First-principles data

## CsCl-type NiAl
r²SCAN0 results
bulk modulus: 185 GPa
lab value: bulk modulus = 158 GPa

## zircon-type LuPO<sub>4</sub>
AM05 results
bulk modulus: 148 GPa
lab value: bulk modulus = 169.3 GPa (Hill average of elastic constants measured by Brillouin scattering)

## orthorhombic NaIn(TeO<sub>3</sub>)<sub>2</sub> [Pbca]
r2SCAN meta-GGA results
calculated band gap: 3.55 eV

## orthorhombic BaV<sub>2</sub>O<sub>6</sub>·H<sub>2</sub>O [P2<sub>1</sub>2<sub>1</sub>2<sub>1</sub>]
HSE06 hybrid DFT results
volume: 14.0 Å³/atom

## O'3-NaNiO2 [C2/m]
rVV10, Reuss's bound, as under hydrostatic pressure results
bulk modulus: 112 GPa
lab value: bulk modulus = 119.6 GPa (monoclinic Jahn-Teller distorted layered, 290 K, high-pressure neutron powder diffraction)

## vacancy-ordered double perovskite Cs<sub>2</sub>SnI<sub>6</sub>
optB86b-vdW results
lattice constant a: 11.599 Å
lab value: a = 11.628 Å (cubic, powder, 298 K, XRD Rietveld refinement)

## orthorhombic Fe<sub>3</sub>Al<sub>2</sub>Si<sub>4</sub> [Cmcm]
PET-OMATPES (a learned potential that was trained on r²SCAN), at its own relaxed structure and not DFT's results
volume: 12.2 Å³/atom
lab value: volume = 12.81 Å³/atom (293 K, diffraction)

## Rb(H2SeO3)(HSeO3) [P212121]
r2SCAN meta-GGA results
volume: 13.8 Å³/atom
lab value: volume = 13.74 Å³/atom (diffraction)